Computed values

## Cu2Pd3Ba (space group P6/mmm, No. 191)
r2SCAN meta-GGA results
E_form: -0.38 eV atom⁻¹

## RuB2 (space group R-3m, No. 166)
r2SCAN meta-GGA results
mean atomic volume: 8.9 Å³/atom
expt.: RuB2 (Pmmn): volume 8.97 Å³/atom (diffraction)

## Zn3La4O9 (space group Pnma, No. 62)
r2SCAN meta-GGA results
bulk modulus B0: 107 GPa

## RhTaO4 (space group I41md)
r2SCAN meta-GGA results
magnetic moment: 0.00 Bohr magnetons per atom

## CdNa2F4 (space group Fd-3m, No. 227)
r2SCAN+rVV10 results
computed direct band gap: 4.61 eV

## orthorhombic inverse perovskite Ca3SiO (space group Pnma, No. 62)
HSE06 hybrid DFT results
computed direct band gap: 0.57 eV
expt.: band gap 0.87 eV (powder, diffuse reflectance)

## Zn2InTaO6 (space group R3)
HSE06 hybrid DFT results
mean atomic volume: 11.4 Å³/atom

## CdCs2O2 (space group I4/mmm, No. 139)
r2SCAN+rVV10 results
modulus of elasticity in shear: 9 GPa
Young's modulus (Y): 25 GPa

## CoNiPt (space group Imm2)
r2SCAN meta-GGA results
max. atomic moment: 2.12 μB
μ_0M_s: 0.97 T
magnitude of the spin polarisation P at the Fermi energy: 59 %
ferromagnetic stabilization energy relative to the lowest competing magnetic order: 97 meV per magnetic atom

## Sc3CO2 (space group C2/m)
r2SCAN meta-GGA results
magnetic moment: 0.00 Bohr magnetons per atom

## Ba3ZnO4 (space group Cmm2)
r2SCAN meta-GGA results
energy above the convex hull of competing phases: 97 meV per atom

## ordered Sn0.5Ge0.5F3 (space group P1, No. 1)
r2SCAN+rVV10 results
magnetic moment: 0.00 Bohr magnetons per atom